| Formula | Space group | System | Theory | Remark | Result | lab value |
|---|---|---|---|---|---|---|
| Cs4RbKBi2 | P-6 | - | MACE-MPA-0 (machine-learned potential) | - | Hill shear modulus 3.67 GPa; modulus of elasticity (Hill average) 9.53 GPa; Γ-point frequency of the computational cell's topmost phonon branch 94.64 1/cm; relative energy vs. P-6m2 ordering -1.268 meV atom⁻¹; VRH Poisson's ratio 0.299; vL (polycrystal) 1.802 km s⁻¹ | - |
| La₂CdS₄ | Fd-3m | - | SevenNet-0 (machine-learned potential) | - | Hill shear modulus 18.14 GPa; modulus of elasticity (Hill average) 48.37 GPa; C11 69.23 GPa; C12 37.85 GPa; C44 19.99 GPa; VRH Poisson's ratio 0.333 | - |
| MgGa2Se4 | P-42m | - | DFT (PBEsol) | - | Hill shear modulus 19.61 GPa; modulus of elasticity (Hill average) 50.66 GPa; C11 62.74 GPa; C12 45.17 GPa; C13 26.82 GPa | - |
| Rh₂Al₃ | P-3m1 | - | PET-OMat-S (machine-learned potential) | - | Hill shear modulus 51.63 GPa; modulus of elasticity (Hill average) 138.0 GPa; C11 206.0 GPa; C12 103.0 GPa; C13 103.0 GPa; C33 236.7 GPa | - |
| YFeGa₅ | P4/mmm | - | PET-OMat-S (machine-learned potential) | - | Hill shear modulus 53.63 GPa; modulus of elasticity (Hill average) 132.6 GPa; C11 153.0 GPa; C12 32.35 GPa; C13 53.45 GPa; C33 174.7 GPa | - |
| YCuGeS₃ | P2₁/m | - | PET-MAD-S 1.6 (machine-learned potential) | - | Hill shear modulus 24.46 GPa; modulus of elasticity (Hill average) 62.16 GPa; VRH Poisson's ratio 0.271; vL (polycrystal) 4.300 km s⁻¹; transverse acoustic velocity vT in polycrystalline form 2.411 km s⁻¹; Debye temperature ΘD from the average sound velocity 289.0 K | - |
| Y₂TiNiSi₂ | P-4m2 | - | PET-OMat-S (machine-learned potential) | - | Hill shear modulus 46.69 GPa; modulus of elasticity (Hill average) 120.7 GPa; C11 149.6 GPa; C12 74.16 GPa; C13 72.16 GPa; C33 139.2 GPa | - |
| TaCu₅ | P-62m | - | PET-OMat-S (machine-learned potential) | - | Hill shear modulus 57.93 GPa; modulus of elasticity (Hill average) 154.5 GPa; C11 257.5 GPa; C12 131.5 GPa; C13 90.42 GPa; C33 253.3 GPa | - |
| ThRhAs | F-43m | lattice parameters set to ThRhSb values | DFT (PBEsol) | - | Hill shear modulus 23.13 GPa; modulus of elasticity (Hill average) 63.60 GPa; C11 133.8 GPa; C12 60.11 GPa; C44 16.79 GPa; VRH Poisson's ratio 0.375 | - |
| SnAl2C | R-3m | - | MACE-MPA-0 (machine-learned potential) | - | Hill shear modulus 29.08 GPa; modulus of elasticity (Hill average) 77.98 GPa; C11 175.6 GPa; C12 59.13 GPa; C13 10.61 GPa; C33 222.5 GPa | - |
| SrCuBr₄ | I4/mcm | - | SevenNet-0 (machine-learned potential) | - | Hill shear modulus 6.14 GPa; modulus of elasticity (Hill average) 17.06 GPa; C11 36.79 GPa; C12 20.32 GPa; C13 17.46 GPa; C33 48.60 GPa | - |
| Ni₃Pd | I4/mmm | - | EAM (force field) | - | Hill shear modulus 61.12 GPa; modulus of elasticity (Hill average) 162.3 GPa; C11 201.5 GPa; C12 136.1 GPa; C13 133.7 GPa; C33 204.4 GPa | - |
| NaHg₂GaO₄ | I-42m | - | MACE-MPA-0 (machine-learned potential) | - | Hill shear modulus 18.21 GPa; modulus of elasticity (Hill average) 50.21 GPa; C11 88.76 GPa; C12 59.01 GPa; C13 63.96 GPa; C33 73.61 GPa | - |
| CuIn₂SbSe₂ | I-4m2 | - | MACE-MPA-0 (machine-learned potential) | - | Hill shear modulus 17.64 GPa; modulus of elasticity (Hill average) 46.93 GPa; C11 76.10 GPa; C12 27.23 GPa; C13 38.76 GPa; C33 54.93 GPa | - |
| Fe₅Pt₂ | C2/m | - | EAM (force field) | - | Hill shear modulus 89.53 GPa; modulus of elasticity (Hill average) 238.7 GPa; VRH Poisson's ratio 0.333; vL (polycrystal) 5.122 km s⁻¹; transverse acoustic velocity vT in polycrystalline form 2.563 km s⁻¹; Debye temperature ΘD from the average sound velocity 377.6 K | - |
| triclinic Ag₂Mo₂O₇ | - | - | DFT (r2SCAN) | - | Hill shear modulus 19.52 GPa; modulus of elasticity (Hill average) 53.20 GPa; VRH Poisson's ratio 0.363; vL (polycrystal) 3.950 km s⁻¹; transverse acoustic velocity vT in polycrystalline form 1.834 km s⁻¹ | - |
| MnCu₁₄Al | P4/mmm | - | SevenNet-l3i5 (machine-learned potential) | - | Hill shear modulus 35.95 GPa; modulus of elasticity (Hill average) 99.84 GPa; C11 219.0 GPa; C12 94.79 GPa; C13 135.4 GPa; C33 173.7 GPa | - |
| ordered AgIn₀.₅Ga₀.₅S₂ | P-3m1 | - | DFT (r2SCAN) | - | Hill shear modulus 13.38 GPa; modulus of elasticity (Hill average) 37.63 GPa; C11 86.14 GPa; C12 40.28 GPa; C13 40.79 GPa | - |
| Co₅Ni₃Mn₂ | Amm2 | - | SevenNet-l3i5 (machine-learned potential) | - | Hill shear modulus 91.39 GPa; modulus of elasticity (Hill average) 238.9 GPa; VRH Poisson's ratio 0.307; vL (polycrystal) 6.031 km s⁻¹; transverse acoustic velocity vT in polycrystalline form 3.184 km s⁻¹; Debye temperature ΘD from the average sound velocity 481.0 K | - |
| ZnY2SiN4 | I-42m | - | SevenNet-0 (machine-learned potential) | - | Hill shear modulus 32.35 GPa; modulus of elasticity (Hill average) 89.20 GPa; C11 182.0 GPa; C12 108.3 GPa; C13 107.1 GPa; C33 124.3 GPa | - |
| CaV₂Se₄ | C2/m | - | PET-OMat-S (machine-learned potential) | - | Hill shear modulus 30.36 GPa; modulus of elasticity (Hill average) 76.54 GPa; VRH Poisson's ratio 0.261; vL (polycrystal) 4.463 km s⁻¹; transverse acoustic velocity vT in polycrystalline form 2.540 km s⁻¹; Debye temperature ΘD from the average sound velocity 295.2 K | - |
| Ta₃Co₄Ge₂Si₂ | Immm | lattice parameters set to Zr₃Co₄Ge₂Si₂ values | MACE-MPA-0 (machine-learned potential) | - | Hill shear modulus 79.16 GPa; modulus of elasticity (Hill average) 199.8 GPa; VRH Poisson's ratio 0.262; vL (polycrystal) 4.940 km s⁻¹; transverse acoustic velocity vT in polycrystalline form 2.805 km s⁻¹; Debye temperature ΘD from the average sound velocity 379.0 K | - |
| BaZrPd₂Sb₂ | P-3m1 | - | MACE-MPA-0 (machine-learned potential) | - | Hill shear modulus 26.26 GPa; modulus of elasticity (Hill average) 68.34 GPa; C11 119.7 GPa; C12 48.90 GPa; C13 32.20 GPa; C33 72.43 GPa | - |
| Cs2NpBr6 | Fm-3m | - | DFT (r2SCAN) | not the ground state; doubtful | Hill shear modulus 5.69 GPa; modulus of elasticity (Hill average) 14.58 GPa; C11 16.60 GPa; C12 8.37 GPa; C44 7.07 GPa; VRH Poisson's ratio 0.281 | - |
| LiAl₂IO₆ | R3 | - | PET-OMat-S (machine-learned potential) | - | Hill shear modulus 58.43 GPa; modulus of elasticity (Hill average) 149.8 GPa; C11 236.8 GPa; C12 102.0 GPa; C13 40.98 GPa; C33 204.3 GPa | - |
| TaFeNi₂ | P4/mmm | - | SevenNet-l3i5 (machine-learned potential) | - | Hill shear modulus 57.41 GPa; modulus of elasticity (Hill average) 159.6 GPa; C11 274.6 GPa; C12 220.7 GPa; C13 204.5 GPa; C33 371.8 GPa | - |
| Co₂Ag₃Cu₂ | C2/m | - | EAM (force field) | - | Hill shear modulus 31.71 GPa; modulus of elasticity (Hill average) 87.80 GPa; VRH Poisson's ratio 0.384; vL (polycrystal) 4.218 km s⁻¹; transverse acoustic velocity vT in polycrystalline form 1.828 km s⁻¹; Debye temperature ΘD from the average sound velocity 253.8 K | - |
| Nb₆MgPd₃ | Amm2 | - | PET-OMat-S (machine-learned potential) | - | Hill shear modulus 46.32 GPa; modulus of elasticity (Hill average) 125.9 GPa; VRH Poisson's ratio 0.359; vL (polycrystal) 4.954 km s⁻¹; transverse acoustic velocity vT in polycrystalline form 2.324 km s⁻¹; Debye temperature ΘD from the average sound velocity 300.3 K | - |
| Ba₂UCuS₆ | Fm-3m | - | SevenNet-l3i5 (machine-learned potential) | - | Hill shear modulus 15.87 GPa; modulus of elasticity (Hill average) 43.98 GPa; C11 81.87 GPa; C12 55.03 GPa; C44 17.76 GPa; VRH Poisson's ratio 0.385 | - |
| cubic perovskite BaSnO₃ | - | P = 2 GPa | vdW-DF2 | - | Hill shear modulus 85.84 GPa; modulus of elasticity (Hill average) 210.4 GPa; C11 237.8 GPa; C12 72.56 GPa; C44 88.03 GPa; VRH Poisson's ratio 0.225 | BaSnO3 (Pm-3m) at ambient pressure: Young's modulus = 244 GPa (powder, ultrasonic pulse-echo), Poisson's ratio = 0.221 (polycrystal, 95% dense, ultrasonic pulse-echo); BaSnO3 (cubic, Pm-3m) at ambient pressure: shear modulus = 99.9 GPa (ceramic, 298 K, about 95% dense) |
| V12SnAs3 | Fm-3 | - | PET-MAD-S 1.6 (machine-learned potential) | - | Hill shear modulus 93.19 GPa; modulus of elasticity (Hill average) 239.5 GPa; C11 352.4 GPa; C12 102.1 GPa; C44 76.39 GPa; VRH Poisson's ratio 0.285 | - |
| ordered NbGa₀.₅Al₁.₅ | R-3m | - | BEEF-vdW | - | Hill shear modulus 87.17 GPa; modulus of elasticity (Hill average) 216.8 GPa; C11 252.7 GPa; C12 83.90 GPa; C13 80.85 GPa; C33 271.6 GPa | - |